Simulation summary

Task: estimate the DFT-HSE06 result for K2YScO4 (P2/m).
Answer: theoretical smallest direct band-gap energy Eg,dir 5.37 eV

Task: estimate the DFT-HSE06 result for α-CdCrO4.
Answer: theoretical smallest direct band-gap energy Eg,dir 3.54 eV

Task: estimate the DFT-PBEsol result for C3Ca2Li2O9 (R3, rhombohedral).
Answer: theoretical smallest direct band-gap energy Eg,dir 5.05 eV

Q: What does LAK give for CaMg2NSb (P4/mmm, tetragonal)?
A: The theoretical smallest direct band-gap energy Eg,dir is 0.35 eV.

Task: estimate the DFT-HSE06 result for Ca2GaNbO6 (R3).
Answer: theoretical smallest direct band-gap energy Eg,dir 5.47 eV

Task: estimate the DFT-HSE06 result for FIn (Pbcm, orthorhombic).
Answer: theoretical smallest direct band-gap energy Eg,dir 1.65 eV

Task: estimate the DFT-PBE result for Cu3KS2 (C2/m, monoclinic).
Answer: theoretical smallest direct band-gap energy Eg,dir 0.51 eV
In the lab, it shows a band gap of 1.46 eV (powder, UV-vis absorption).

Q: What does DFT-HSE06 give for natrolite (Na2Al2Si3O10·2H2O)?
A: The theoretical smallest direct band-gap energy Eg,dir is 6.41 eV.

Task: estimate the DFT-HSE06 result for F6Mg2Zn (P42/mnm, tetragonal).
Answer: theoretical smallest direct band-gap energy Eg,dir 8.27 eV

Task: estimate the DFT-HSE06 result for WO2Cl2·H2O (Pmn21, orthorhombic).
Answer: theoretical smallest direct band-gap energy Eg,dir 3.53 eV

Task: estimate the DFT-HSE06 result for I2OSi (C2, monoclinic).
Answer: theoretical smallest direct band-gap energy Eg,dir 4.52 eV

Task: estimate the DFT-HSE06 result for CsAuF4 (I-4m2).
Answer: theoretical smallest direct band-gap energy Eg,dir 4.96 eV

Q: What does DFT-HSE06 give for CdSiTe4Tl2 (I-42m, tetragonal)?
A: The theoretical smallest direct band-gap energy Eg,dir is 1.06 eV.

Task: estimate the DFT-HSE06 result for KAuI2 (I4/mcm).
Answer: theoretical smallest direct band-gap energy Eg,dir 3.94 eV and theoretical band-gap energy (incl. SOC) 3.55 eV

Q: What does DFT-HSE06 give for As2Sr2Zn (Pmmn, orthorhombic)?
A: The theoretical smallest direct band-gap energy Eg,dir is 0.78 eV.

Task: estimate the DFT-HSE06 result for CuSi13Tc7 (Cc, monoclinic).
Answer: theoretical smallest direct band-gap energy Eg,dir 0.91 eV